Compound; Symmetry; Theory; Remark; Enthalpy of formation [eV/atom]; experimental value
MgCrFe4O8; Imm2; PBE+U; -; -1.90; -
ordered Ge0.5Si0.5C; P-6m2; rVV10; -; 0.52; -
1T'-tantalum(IV) telluride; -; DFT (LDA); doubtful: it includes the strain energy of another functional's geometry; -0.35; -
O3Sn2Zn; P4/nmm; r2SCAN+D3(BJ); -; -1.35; -
AsGa2InP2; Cm; DFT-PBEsol; -; -0.30; -
KLiO6Ta2; R3; DFT-PBEsol; -; -2.72; -
GeRu5Si2; P2/m; DFT-r2SCAN; doubtful: it includes the strain energy of another functional's geometry; -0.34; -
ordered W0.25Mo0.75S2; Imm2; r2SCAN+D3(BJ); -; -1.04; -
CGeSn2; P-4m2; optB88-vdW; -; 0.70; -
FeNb4Si; P4/mcc; DFT-PBEsol; -; -0.33; -
AuAg; Imma; PET-OMat-S (machine-learned potential); -; -0.06; Ag0.5Au0.5 (alloy, Fm-3m): formation enthalpy = -0.95 kcal/mol, or -0.0412 eV/atom (solid solution)
HgMg2O3; Cm; DFT-PBE; -; -1.81; -
ordered PtGe0.25Si0.75; Pm; WC; doubtful: it includes the strain energy of another functional's geometry; -0.66; -
K6NI3; Fm-3m; PBE+D3; doubtful: it includes the strain energy of another functional's geometry; -0.85; -
B2O6SrV; R-3; PBE+U; -; -2.92; -
24R-carborundum; -; WC; doubtful: it includes the strain energy of another functional's geometry; -0.26; SiC (F-43m): formation enthalpy = -73.1 kJ/mol, or -0.379 eV per atom (give or take 0.033, at 298 K)